{"compound": "triclinic MnReS4", "space_group": "P-1, no. 2", "system": "uniaxial strain ∥ [001]: -1.5%", "method": "MACE-MPA-0+D3(BJ) (machine-learned potential)", "energy relative to the unstrained structure [meV per atom]": 2.003, "tension-positive uniaxial stress [GPa]": -2.434}
{"compound": "GeSn3O8", "space_group": "Cmmm", "method": "rev-vdW-DF2", "average electron effective mass [mₑ]": 0.13}
{"compound": "orthorhombic Ba2LaAg3O7", "space_group": "Pmmm, no. 47", "system": "at the lattice parameters of Ba2LaCu3O7", "method": "optB88-vdW", "remark": "doubtful", "near-Fermi-level density of states (DOS, window half-width ≈ 0.4 eV) [states/eV per atom]": 0.140}
{"compound": "orthorhombic Ag4Cu3Al", "space_group": "Pmm2, no. 25", "system": "biaxially strained by +3% in the (100) plane", "method": "EAM (force field)", "energy relative to the unstrained structure [meV per atom]": 14.53, "average in-plane normal stress (+ tensile, − compressive) [GPa]": 4.986}
{"compound": "orthorhombic BrF3", "space_group": "Cmc2_1, no. 36", "method": "r²SCAN+D3(BJ)", "average electron effective mass [mₑ]": 1.44}
{"compound": "orthorhombic ZrMo3S8", "space_group": "Pmm2, no. 25", "system": "biaxially strained by -2.4% in the (010) plane", "method": "PBE+D3(BJ)", "energy relative to the unstrained structure [meV per atom]": 17.06, "average in-plane normal stress (+ tensile, − compressive) [GPa]": -6.327}
{"compound": "spinel ZnGa2O4", "method": "GFN1-xTB (tight binding)", "atomic volume [Å³ per atom]": 11.7}
{"compound": "PtNiSn2", "space_group": "P-3m1", "method": "r²SCAN", "remark": "doubtful: it includes the strain energy of another functional's geometry", "heat of formation [eV per atom]": -0.45}
{"compound": "monoclinic ordered NiGe0.25Si0.75", "space_group": "Pm, no. 6", "system": "biaxially strained by -3% in the (001) plane", "method": "GGA-PBEsol", "unit-cell edge length a [Å]": 5.025, "lattice parameter b [Å]": 3.258, "c lattice constant [Å]": 5.781, "D_calc [g cm⁻³]": 6.872, "average nearest-neighbor distance ⟨d_NN⟩ [Å]": 2.260, "shortest Ge–X distance (X in the first shell) [Å]": 2.302}
{"compound": "Zn2BVO6", "space_group": "R3", "method": "PET-OMat-S (machine-learned potential)", "Voigt–Reuss–Hill shear modulus [GPa]": 49.43, "VRH-averaged elastic modulus E [GPa]": 131.4, "elastic stiffness constant C11 [GPa]": 256.8, "elastic stiffness constant C12 [GPa]": 109.4, "elastic stiffness constant C13 [GPa]": 59.26, "elastic stiffness constant C33 [GPa]": 204.7}
{"compound": "antifluorite Li2Te", "space_group": "Fm-3m", "system": "+2.25% uniaxial strain along [001]", "method": "rSCAN", "atomic volume [Å³ per atom]": 23.5, "measured": "unstrained Li2Te (Fm-3m): volume 22.93 Å³/atom (diffraction)"}
{"compound": "trigonal Na2PdC2", "space_group": "P-3m1, no. 164", "system": "biaxially strained by +2.4% in the (0001) plane, cell otherwise fixed", "method": "GLLB-SC", "calculated electronic band gap [eV]": 2.26, "measured": "unstrained Na2PdC2 (P-3m1): smallest direct gap 2.09 eV (powder, diffuse reflectance)"}
{"compound": "CuPt-ordered InP0.5As0.5", "method": "GGA-PBEsol", "incompressibility [GPa]": 59}
{"compound": "tetragonal In5Bi3", "space_group": "I4/mcm, no. 140", "system": "at 1 gigapascals", "method": "r²SCAN", "near-Fermi-level density of states (DOS, window half-width ≈ 0.4 eV) [states/eV per atom]": 0.459}
{"compound": "Al4MgZnS8", "space_group": "F-43m", "method": "GGA-PBEsol", "atomic volume [Å³ per atom]": 18.2}
{"compound": "rhombohedral Ag3SBr", "space_group": "R32, no. 155", "method": "PET-OMAD-S (machine-learned potential)", "heat of formation [eV per atom]": -0.14}
{"compound": "Ti2SnMoS8", "space_group": "C2/m", "method": "PET-MAD-S 1.6 (machine-learned potential)", "remark": "without LO-TO splitting", "highest optical phonon frequency at Γ [cm^-1]": 385}
{"compound": "monoclinic In2GeSiO7", "space_group": "Cm, no. 8", "method": "GGA-PBEsol", "average electron effective mass [mₑ]": 0.30}
{"compound": "hexagonal ordered Zr0.5Hf0.5N", "space_group": "P-6m2, no. 187", "method": "PET-OMat-S (machine-learned potential)", "Voigt–Reuss–Hill shear modulus [GPa]": 140.9, "VRH-averaged elastic modulus E [GPa]": 352.9, "elastic stiffness constant C11 [GPa]": 450.6, "elastic stiffness constant C12 [GPa]": 143.5, "elastic stiffness constant C13 [GPa]": 116.9, "elastic stiffness constant C33 [GPa]": 479.5}
{"compound": "cubic ordered Mg0.5Zn0.5Ga2O4", "space_group": "F-43m, no. 216", "method": "PBE0@PBE", "calculated smallest direct gap [eV]": 5.480, "measured": "Mg0.5Zn0.5Ga2O4 (alloy, spinel, Fd-3m): band gap 4.75 eV (single crystal)"}
{"compound": "orthorhombic La2TiO5", "method": "GGA-PBEsol", "longest La bond length in the first coordination shell [Å]": 2.551}
{"compound": "cubic Cu3GaN", "space_group": "Pm-3m, no. 221", "system": "at 10 gigapascals", "method": "GGA-PBE", "calculated electronic band gap [eV]": 0.00}
{"compound": "trigonal Zr2MoCN2", "space_group": "P3m1, no. 156", "method": "PET-MAD-S 1.6 (machine-learned potential)", "remark": "without LO-TO splitting", "highest optical phonon frequency at Γ [cm^-1]": 641}
{"compound": "In4Te2SeS", "space_group": "Cm", "method": "GGA-PBE", "calculated electronic band gap [eV]": 0.46}
{"compound": "trigonal ordered Mg0.5Zn0.5O", "space_group": "P3m1, no. 156", "method": "rigid-ion Morse (force field)", "Voigt–Reuss–Hill shear modulus [GPa]": 34.36, "VRH-averaged elastic modulus E [GPa]": 94.92, "total energy with respect to the Cm structure [meV per atom]": 0.61, "Voigt-Reuss-Hill Poisson ratio ν_VRH": 0.382, "aggregate compressional wave velocity V_P [km/s]": 6.484, "isotropic aggregate V_S [km/s]": 2.838}
{"compound": "monoclinic PdNi3GeSi3", "space_group": "Pm, no. 6", "method": "GGA-PBE", "unit-cell edge length a [Å]": 5.366, "lattice parameter b [Å]": 3.394, "c lattice constant [Å]": 5.861, "D_calc [g cm⁻³]": 6.834, "average nearest-neighbor distance ⟨d_NN⟩ [Å]": 2.344, "lattice angle β of the conventional cell [deg]": 90.34}
{"compound": "boron subarsenide (B6As)", "method": "GGA-PBE", "atomic volume [Å³ per atom]": 9.3}
{"compound": "AlBNP", "space_group": "P-6m2", "system": "-4.5% uniaxial strain along [11-20], other dimensions held", "method": "PET-MAD-S 1.6+D3(BJ) (machine-learned potential)", "energy relative to the unstrained structure [meV per atom]": 44.59, "tension-positive uniaxial stress [GPa]": -23.10}
{"compound": "orthorhombic ordered Zr0.5Ti0.5Cu", "space_group": "Amm2, no. 38", "system": "biaxially strained by -0.8% in the (100) plane", "method": "GGA-PBEsol", "atomic volume [Å³ per atom]": 15.4}
{"compound": "SrTiZn6Ge3", "space_group": "P-6", "method": "GGA-PBEsol", "heat of formation [eV per atom]": -0.20}
{"compound": "B27 FeB", "system": "biaxially strained by -1% in the (001) plane", "method": "GGA-PBE", "unit-cell edge length a [Å]": 5.359, "lattice parameter b [Å]": 2.916, "c lattice constant [Å]": 4.028, "D_calc [g cm⁻³]": 7.035, "average nearest-neighbor distance ⟨d_NN⟩ [Å]": 1.953, "shortest B–X distance (X in the first shell) [Å]": 1.784, "measured": "FeB (Pnma): a = 5.501, b = 2.948, c = 4.06 Å (powder X-ray diffraction, on the paper's own axes); unstrained FeB (Pnma): density 6.75 g/cm³"}
{"compound": "Ge2Bi2Te5", "space_group": "R3m", "system": "-1% uniaxial strain along [1-100]", "method": "rev-vdW-DF2", "energy relative to the unstrained structure [meV per atom]": 0.555, "tension-positive uniaxial stress [GPa]": -0.534}